Calculated properties

r²SCAN+rVV10 run on Sc3TiRh4SbTe3 (No. 215) finished: elastic shear modulus = 57 GPa, E-modulus = 150 GPa
r²SCAN+rVV10 run on Sr3In2O5Cl2 (Cmc21) finished: shallow-donor binding energy in the hydrogenic effective-mass approximation = 40.25 meV, a_B* of a hydrogen-like donor = 12.5 angstrom, static dielectric constant for point-charge screening = 14.5
DFT-r2SCAN run on Co2NiSi6 (No. 164) finished: elastic shear modulus = 86 GPa, E-modulus = 225 GPa
r²SCAN+rVV10 run on BiPtO (101) (No. 129) finished: E_surf = 0.61 J/m²
DFT-r2SCAN run on sodium metasilicate (No. 36), He interstitial defect (He(i)) (remark: in a cell of 24 atoms) finished: binding energy of an extra helium atom to the host lattice = -0.58 eV, effective volume of one added helium atom = 3.9 Å³
the study of adsorption in HSE06+D4 (starting from r²SCAN's structures) run on TaVO5 (P4/n), (001) surface finished: HSE06-D4 adsorption energy of OH = 2.42 eV
RPBE run on TaMo7PdAu3 (C2/m), (001) surface, slab: large finished: RPBE-calculated hydrogen adsorption energy ΔE_H* = 0.24 eV, E_ads of CO (RPBE) = -0.61 eV, RPBE adsorption energy of H relative to that of CO = 0.85 eV
DFT-r2SCAN run on KP4N7 (Pnma) finished: ΔE_f = -0.65 eV atom⁻¹
DFT-PBEsol run on Ti10Ga3PbSnC6 (No. 156) finished: ΔE_f = -0.77 eV atom⁻¹
rev-vdW-DF2 run on PtSeCl (No. 13), no spin finished: average volume per atom = 23.1 Å^3/atom
r²SCAN+rVV10 run on Na26Li2Mg24RhBi25 (P4) finished: average volume per atom = 28.0 Å^3/atom
DFT-r2SCAN run on Ni6PtSn (No. 225) finished: calculated density = 11.31 g/cm^3, formation energy with respect to competing phases = 69 meV per atom, energy of cohesion = 4.67 eV atom⁻¹, electronic density of states at the Fermi level N(E_F) = 0.67 per eV per atom
HSEsol run on KGd3O2NI3 (No. 12) finished: average volume per atom = 26.2 Å^3/atom
r²SCAN+rVV10 run on YBiO4 (No. 88) finished: magnetic moment = 0.00 μB/atom
DFT-r2SCAN run on Mg2Pt3B (No. 212) finished: average volume per atom = 14.1 Å^3/atom
r²SCAN+rVV10 run on Si6Se (No. 63) finished: magnetic moment = 0.00 μB/atom
DFT-r2SCAN run on CsAcTh2Te4 (No. 166) finished: calculated density = 7.36 g/cm^3, formation energy with respect to competing phases = 88 meV per atom, energy of cohesion = 4.58 eV atom⁻¹, electronic density of states at the Fermi level N(E_F) = 0.56 per eV per atom
r²SCANh run on Sc2Hf3Co3Cu2Sn2Sb3 (No. 44) finished: average volume per atom = 18.7 Å^3/atom
r²SCAN+rVV10 run on NaRhP2O7 (No. 14) finished: B_0 = 94 GPa
r²SCAN+rVV10 run on W5N6 (11-21) (No. 193) finished: WF = 4.79 eV
DFT-r2SCAN run on PdTi2AsTe2 (R-3m) finished: ΔE_f = -0.71 eV atom⁻¹
r²SCAN+U+rVV10 run on CuMg(OH)4 (No. 15) finished: maximum local magnetic moment = 0.70 μ_B, μ_0M_s = 0.00 T, energy of the lowest non-ferromagnetic order relative to the ferromagnetic state = -5 meV per magnetic atom
DFT-r2SCAN run on ordered Na0.875Li0.125PtAsS2 (No. 1) finished: m*_DOS,e = 1.52 m0, hole DOS mass = 2.51 m0, r2SCAN-calculated average m_h* = 1.12 m0, smallest vertical gap to the next band up among states near the conduction band edge = 0.03 eV, electron effective mass in the lightest direction = 0.44 m0, heaviest principal electron mass = 1.05 m0
DFT-r2SCAN run on Al13AsP10Se3 (No. 143) finished: r2SCAN high-frequency relative permittivity = 7.17
r²SCAN+rVV10 run on Sc(TeO3)(OH) (No. 11), (001) surface finished: ionization potential (IP) = 6.00 eV
HSE06, as a correction to r²SCAN+rVV10 run on Au3NbTe4 (100) (No. 215), against: TiO2 finished: IP (HSE06) = 4.68 eV, E_vac − E_C (HSE06) = 3.10 eV
r²SCAN+rVV10 run on lead(IV) sulfide (11-21) (No. 164) finished: E_surf = 0.31 J/m²
the study of doping limits (r²SCAN, against HSE06's band edges) run on BaMg2Sb2 (No. 164) finished: p-type doping limit relative to the valence band maximum = -0.17 eV, upper limit of the Fermi level under n-type doping, measured down from the CBM = -0.51 eV
DFT-HSE06 run on T′-phase praseodymium cuprate (remark: 4f levels left out) finished: calculated E_g^dir = 2.69 eV
DFT-r2SCAN run on ScVGa4 (No. 119) finished: average volume per atom = 16.1 Å^3/atom
DFT-r2SCAN run on ZrGe2 (Cmcm) finished: elastic shear modulus = 80 GPa, E-modulus = 194 GPa
DFT-r2SCAN run on hafnium silicon selenide (No. 129) finished: average volume per atom = 19.3 Å^3/atom; vs experimental value: volume 18.27 Å³/atom (diffraction)